First-principles data

GeSn (Fm-3m)
functional: DFT-r2SCAN
D(E) averaged from about 0.2 eV below to about 0.2 eV above E<sub>F</sub>: 0.512 states/eV per atom
average Fermi velocity: 13.38 10⁵ m/s
Hill shear modulus: 25.07 GPa
polycrystalline Young's modulus (Hill): 66.68 GPa
elastic tensor component C<sub>11</sub>: 144.3 GPa
elastic tensor component C<sub>12</sub>: 25.85 GPa

Co2 Fe1 Mn1 Ni4 (Pmm2), uniaxial strain ∥ [100]: +2%, transverse dimensions constant
functional: DFT-PBE
⟨d<sub>NN</sub>⟩: 2.487 angstrom
shortest Co–neighbor distance in the first coordination shell: 2.467 angstrom
maximum first-shell Co–neighbour separation r<sub>max</sub>: 2.557 angstrom

α-quartz SiO<sub>2</sub> (P3<sub>2</sub>21)
functional: HSE06@PBE
computed electronic band gap: 7.87 eV
measured: band gap = 8.9 eV (hexagonal, direct)

C1 N1 Nb1 Ta1 (Pmm2), under uniaxial strain of +2% in the [010] direction
functional: PET-OMat-S (machine-learned potential)
elastic strain energy: 6.158 meV atom⁻¹
stress along the uniaxial loading direction (positive for tension): 8.907 GPa

Cu4 K1 S3 (P4/mmm)
functional: DFT-PBEsol
lattice parameter a: 3.816 angstrom
lattice constant c: 9.196 angstrom
density ρ: 4.829 g/cm3
⟨d<sub>NN</sub>⟩: 2.424 angstrom
measured: a = 3.899 Å, density = 4.565 g/cm³ (tetragonal, X-ray density)

InSb3Te6 (Cm)
functional: PBE+D3(BJ)
mean atomic volume: 31.1 A^3/atom

ordered Nb<sub>0.5</sub>Ta<sub>0.5</sub> (P4/mmm)
functional: SCAN
D(E) averaged from about 0.2 eV below to about 0.2 eV above E<sub>F</sub>: 1.108 states/eV per atom

Al1 Bi1 O3 (R3m), under 2.5 GPa
functional: DFT-PBEsol
electron effective mass: 0.29 mₑ